Simulation summary

When Li4TeO5 (#2) is calculated with PBE0, the calculated smallest direct gap is 5.511 eV.
When RuBiO3 (#161) (+1.5% strain applied along the [0001] axis) is calculated with PBE, the average strain perpendicular to the loading direction is -0.316 %.
We ran r²SCAN on HgNiLaSi (#65) and found that its ΔEf is -0.5 eV atom⁻¹.
We ran SevenNet-l3i5 (machine-learned potential) on Sc2YN3 (#164) ((0001) biaxial strain, ε = +1%) and found that its volume is 13 Å³ per atom.
We ran PBEsol on LaYNb2O8 (C2) (+1.5% biaxial strain in the (010) plane) and found that its volume is 13 Å³ per atom.
When Cu3Fe (#123) is calculated with PET-OMat-S (machine-learned potential) (remark: doubtful), the bulk elastic modulus is 131 GPa.
When 1T-hafnium disulfide (#164) (-1% strain applied along the [11-20] axis) is calculated with PET-OMat-S+D3(BJ) (machine-learned potential), the strain energy per atom is 0.870 meV per atom and the uniaxial stress σ (positive in tension) is -1.339 GPa.
When RuSrBaO4 (#107) (+2% (001) biaxial strain, out-of-plane dimension fixed) is calculated with PET-MAD-S 1.6 (machine-learned potential), the strain energy per atom is 11.31 meV per atom and the average in-plane stress (tensile positive) is 5.982 GPa.
When Al2YSi2 (#164) (pressure: 2 GPa) is calculated with PBE, the volume is 20 Å³ per atom. In experiments on Al2YSi2 (P-3m1) at ambient pressure, the volume is 20.06 Å³/atom (diffraction).
When AlGaCu2O4 (#164) (+3% (0001) biaxial strain, out-of-plane dimension fixed) is calculated with PBE, the strain energy per atom is 18.40 meV per atom and the average in-plane stress (tensile positive) is 8.499 GPa.
We ran PW91 on AlSc2N3 (#164) and found that its volume is 11 Å³ per atom.
We ran LDA on Ge2SbS2I3 (#63) (pressure: 2 GPa) and found that its electron band mass is 0.20 m_e.
We ran PBE on Hf2CrN3 (P-3m1) (+3% biaxial strain in the (0001) plane) and found that its calculated Eg is 0.0 eV.
We ran PBEsol on SnSi6C7 (#160) (pressure: 8 GPa) and found that its harmonic average of the effective mass of holes over crystal directions is 0.576 m_e.
When HfSn3S7Se (Pm) (+1% uniaxial strain along [100]) is calculated with SevenNet-0+D3(BJ) (machine-learned potential), the strain energy per atom is 0.590 meV per atom and the uniaxial stress σ (positive in tension) is 0.855 GPa.
We ran PBE on AuLiSb (#216) (-1.5% strain applied along the [110] axis) and found that its density of states at the Fermi level is 0.434 states/eV per atom, its Fermi-surface average of vF is 7.822 10⁵ m/s, its strain energy per atom is 0.220 meV per atom and its uniaxial stress σ (positive in tension) is -0.127 GPa.